First-principles data

Compound & Space group & System & experiment & Theory & Remark & Result \\
\hline
W2AlC & P63/mmc, #194 & - & - & HSE06 & - & bulk modulus 233 GPa \\
TiCo4Ga3 & Pmmm, #47 & - & - & r2SCAN & doubtful: a missing or small moment may come from starting with too little spin, or none & formation energy -0.29 eV per atom \\
LaLi3Al2 & P6/mmm, #191 & +1% uniaxial strain along [11-20], other dimensions held & - & PBEsol & doubtful: the cells may differ in a second way, such as a distortion that only some of them made, so their differences needn't come from the stated change & density of states within about 0.2 eV of the Fermi level 0.730 states/eV per atom \\
Pt4ZrSTe9 & Cm, #8 & - & - & r²SCAN+rVV10 & - & density of states within about 0.4 eV of the Fermi level 0.245 states/eV per atom \\
CrCo2Sn & Fm-3m & - & - & PBEsol & - & density 9.318 g/cm³; mean distance to the nearest neighbour 2.556 Å; lattice constant a 5.903 Å; mean distance from the Co site to its 8 nearest neighbours 2.556 Å \\
Cs2InH5 & P4/mmm, #123 & - & - & PBEsol & - & lowest optical phonon at the zone centre (negative if imaginary) 43.57 cm⁻¹ \\
Pd4Ni & I4/mmm, #139 & - & - & EAM (force field) & - & elastic constant C44 73.38 GPa; Poisson's ratio (Hill average) 0.373; longitudinal speed of sound in a polycrystal 4.633 km/s; transverse speed of sound in a polycrystal 2.082 km/s; elastic Debye temperature 289.3 K \\
SrYMg4Pd2 & Amm2, #38 & - & - & LDA & doubtful: it includes the strain energy of another functional's geometry & formation energy -0.47 eV per atom \\
Zr2FeIr2CoAl2 & P-4m2, #115 & +1% uniaxial strain along [001] & - & PBEsol & - & volume 14.7 Å³ per atom \\
GaAl2B2Sb5 & R3m, #160 & at 2 GPa & - & r2SCAN & - & change in volume -2.816 % \\
SrAuAs & P-6m2 & +2.4% biaxial strain in the (0001) plane & - & r2SCAN & - & lattice constant a 4.559 Å; lattice constant c 4.319 Å; density 7.680 g/cm³; mean distance to the nearest neighbour 2.890 Å; shortest distance from Au to its first shell of neighbours 2.632 Å; longest distance from Au to its first shell of neighbours 2.632 Å \\
Ti3Ru5Al4 & Pmm2, #25 & - & - & BEEF-vdW & - & density of states within about 0.4 eV of the Fermi level 0.498 states/eV per atom \\
CoPd3Ni4 & I4/mmm, #139 & - & - & PET-OMat-S (machine-learned potential) & - & formation energy 0.03 eV per atom \\
TiSe & P63/mmc & - & - & v2-sregTM & doubtful & mean Fermi velocity 2.542 10⁵ m/s \\
ScCrO4 & I41/amd & spins ferromagnetic & - & OFR2 & - & magnetic moment 0.17 μB per atom \\
4H-germanium carbide & - & -3% uniaxial strain along [0001] & - & r2SCAN & - & lowest optical phonon at the zone centre (negative if imaginary) 122.6 cm⁻¹; mean electronic relative permittivity 7.459; long-wavelength refractive index (mean over directions) 2.731; birefringence (extraordinary less ordinary index) -0.038 \\
ZrSn5N8 & R-3m, #166 & - & - & HSE06 & - & theoretical band gap 1.77 eV \\
NbC (niobium carbide) & P-6m2, #187 & -1.6% uniaxial strain along [0001] & unstrained NbC (Fm-3m): volume = 11.16 Å³/atom (diffraction) & PBEsol & - & volume 11.2 Å³ per atom \\
RuRhCo2Al4 & I4/mmm, #139 & +0.75% biaxial strain in the (001) plane & - & HSE06 & - & theoretical band gap 0.00 eV \\
BaY2FeO6 & R-3, #148 & - & - & MACE-MPA-0 (machine-learned potential) & - & lowest optical phonon at the zone centre (negative if imaginary) 49.77 cm⁻¹ \\
Cu2SiSe3 & Cc & - & - & LDA & - & formation energy -0.18 eV per atom \\
Ti4Mo3 & Cm, #8 & at 10 GPa & - & HSE06 & - & theoretical band gap 0.00 eV \\
BeSnPSb & Cc, #9 & - & - & SCAN & doubtful: the gap is so narrow that the bands may be inverted & hole mass (harmonic mean over directions) 0.137 m_e \\
Rb3SbF6 & R3, #146 & +1% biaxial strain in the (0001) plane & - & SevenNet-l3i5 (machine-learned potential) & - & volume 22.2 Å³ per atom \\
C4H6N2S2Sn & Pmmn & at 4 GPa & C4H6N2S2Sn (Pmmn): a = 7.769, b = 9.654, c = 5.569 Å (174 K, diffraction, on the paper's own axes) & HSE06+D3 & - & lattice constant a 7.234 Å; lattice constant b 8.973 Å; lattice constant c 5.364 Å; density 2.527 g/cm³; mean distance to the nearest neighbour 1.241 Å; shortest distance from S to its first shell of neighbours 1.589 Å \\
Fe2PdAl2B2 & Cmmm, #65 & - & - & PBEsol & - & magnetic moment 0.28 μB per atom \\
RuCu2O5 & I4mm & - & - & LDA & doubtful: it includes the strain energy of another functional's geometry & formation energy -0.81 eV per atom \\
C5H4Br2OS2 & C2/c & at 1 GPa & - & HSE06+D3(BJ) & - & theoretical band gap 3.53 eV \\
Sb2S3 (antimony trisulfide) & P21/m, #11 & - & - & SOGGA11 & - & hole mass (harmonic mean over directions) 0.248 m_e; median energy of the optical transitions 2.797 eV \\
Ba3Sc4O9 & R-3 & -1% biaxial strain in the (0001) plane & - & PBEsol & doubtful: the cell's symmetry or starting geometry may have kept it from a lower structure & mean distance to the nearest neighbour 2.174 Å; shortest distance from Sc to its first shell of neighbours 2.045 Å; longest distance from Sc to its first shell of neighbours 2.218 Å \\
La4Ni3O8 & I4/mmm & at 6 GPa & - & PBEsol+DMFT & - & largest lasting moment of a d shell in the paramagnet 0.478 μB; largest instantaneous moment of a d shell 1.052 μB; mass enhancement of the quasiparticles 3.287 \\
C14H10Cl4FeO2S7 & P-1, #2 & at 4 GPa & - & rVV10 & doubtful: the cell isn't fully relaxed & magnetic moment 0.13 μB per atom \\